{"formula": "BaAl2O4", "sg": "C2", "xc": "DFT (LDA)", "formation energy [eV per atom]": -3.5, "measured": "BaAl2O4 (P63): formation enthalpy = -2324 kJ/mol (298 K, Kubaschewski's thermochemical tables)"}
{"formula": "YCuOSe", "sg": "P4/nmm", "case": "Li substituting for Cu, 1 in 8", "xc": "DD-RSH-CAM", "computed widest gap near the Fermi level [eV]": 3.170, "computed gap between filled and empty levels [eV]": 3.170, "measured": "undoped YCuOSe (P4/nmm): optical gap = 2.58 eV (polycrystal, bulk sample)"}
{"formula": "monoclinic Na₂HOBr", "sg": "P2₁/m, #11", "xc": "DFT (LDA)", "mean electron effective mass [electron masses]": 0.34}
{"formula": "rhombohedral Mg₄RhPd₂Ag", "sg": "R-3m, #166", "case": "neutral point defect V(Rh), relative to the pure elements, supercell of 32 atoms", "xc": "revTPSS", "remark": "doubtful: it includes the strain energy of another functional's geometry", "formation energy [eV]": 0.9}
{"formula": "NaRuO3", "sg": "C2/m", "xc": "MACE-MPA-0 (machine-learned potential)", "remark": "doubtful: it relaxed to a cell whose proportions differ from the given one's by over 8%", "volume [Å³ per atom]": 14}
{"formula": "monoclinic ZrTiN", "sg": "C2/m, #12", "xc": "r2SCAN+rVV10", "formation energy [eV per atom]": -1.4}
{"formula": "tetragonal GaAl₂P₂Sb(100) surface", "sg": "I-4m2, #119", "case": "film 8.0 angstroms in thickness", "xc": "DFT-HSE06", "computed smallest direct gap [eV]": 1.568}
{"formula": "tetragonal HfNb₂Mo", "sg": "P4/mmm, #123", "case": "vanadium atom occupying a Nb lattice site, substituted fraction x = 1/16", "xc": "DFT-HSE06", "substitution energy [eV]": 0.3}
{"formula": "tetragonal BaSr₃Sb₂O", "sg": "I4mm, #107", "xc": "SevenNet-l3i5 (machine-learned potential)", "shear modulus (Hill average) [GPa]": 16.14, "Young's modulus (Hill average) [GPa]": 41.81, "elastic constant C11 [GPa]": 57.63, "elastic constant C12 [GPa]": 25.94, "elastic constant C13 [GPa]": 21.64, "elastic constant C33 [GPa]": 52.89}
{"formula": "monoclinic MgHg₂SeTe₂(010) surface", "sg": "Cm, #8", "case": "film 9.0 angstroms in thickness", "xc": "DFT-r2SCAN", "ionization potential [eV]": 5.6}
{"formula": "Y4SiSb2", "sg": "I-42d", "case": "Ti substituting for Y, 1 in 16", "xc": "r2SCAN+D3(BJ)", "density of states within about 0.4 eV of the Fermi level [states/eV per atom]": 0.589, "spin polarisation near the Fermi level [%]": 15.24, "net spin moment of the cell [μB]": 7.83, "largest spin moment on one atom [μB]": 1.631}
{"formula": "orthorhombic MnFe₃Ni₈", "sg": "F222, #22", "xc": "DFT-PBEsol", "lattice constant a [Å]": 4.929, "lattice constant b [Å]": 7.053, "lattice constant c [Å]": 14.86}
{"formula": "hexagonal ordered YAs₀.₅Sb₀.₅(11-20) surface", "sg": "P6₃/mmc, #194", "case": "film 10.4 angstroms in thickness", "xc": "DFT-HSE06", "work function [eV]": 4.0}
{"formula": "hexagonal Zr₂PdAl₃(10-10) surface", "sg": "P6₃/mmc, #194", "case": "film 4.6 angstroms in thickness", "xc": "DFT-r2SCAN", "work function [eV]": 3.8}
{"formula": "rhombohedral Sn₃PtS₈", "sg": "R-3m, #166", "xc": "DFT (LDA)", "hole mass (harmonic mean over directions) [m_e]": 1.596}
{"formula": "orthorhombic Cs₂Sb", "sg": "Pnma, #62", "case": "neutral point defect V(Sb) (11-fold site), 48-atom host supercell", "xc": "DFT-PBEsol", "remark": "doubtful", "net spin moment of the cell [μB]": 0.500}
{"formula": "rhombohedral MgLaSc₂Pd₄", "sg": "R-3m, #166", "case": "point defect Ta(Sc), substituted fraction x = 1/8", "xc": "DFT-r2SCAN", "density of states within about 0.4 eV of the Fermi level [states/eV per atom]": 0.620}
{"formula": "orthorhombic BiSbTe", "sg": "Pnma, #62", "case": "neutral point defect V(Sb), relative to the pure elements, supercell of 24 atoms", "xc": "DFT (LDA)", "remark": "doubtful: it includes the strain energy of another functional's geometry", "formation energy [eV]": 1.4}
{"formula": "monoclinic In₂B₂PAs₃(010) surface", "sg": "Cm, #8", "case": "film 5.6 angstroms in thickness", "xc": "r2SCAN+D3(BJ)-ATM", "surface energy [J/m²]": 0.4}
{"formula": "tetragonal Sr₂RhPtN", "sg": "P4/mmm, #123", "case": "point defect O(N), substituted fraction x = 1/6", "xc": "GAM", "density of states within about 0.4 eV of the Fermi level [states/eV per atom]": 0.391}
{"formula": "CsHg2InSe4", "sg": "I222", "case": "Au substituting for Hg, 1 in 8", "xc": "DD-RSH-CAM", "computed widest gap near the Fermi level [eV]": 1.851, "net spin moment of the cell [μB]": 1, "largest spin moment on one atom [μB]": 0.236}
{"formula": "monoclinic ordered Ta₀.₅Nb₀.₅S₂", "sg": "P2/m, #10", "xc": "DFT (LDA)", "density of states within about 0.4 eV of the Fermi level [states/eV per atom]": 0.503}
{"formula": "orthorhombic IrF₄", "sg": "Fdd2, #43", "xc": "DFT-r2SCAN", "formation energy [eV per atom]": -1.6}
{"formula": "monoclinic HfSn₂S₂Te₂Se₂", "sg": "Cm, #8", "xc": "rev-vdW-DF2", "density of states within about 0.4 eV of the Fermi level [states/eV per atom]": 0.316}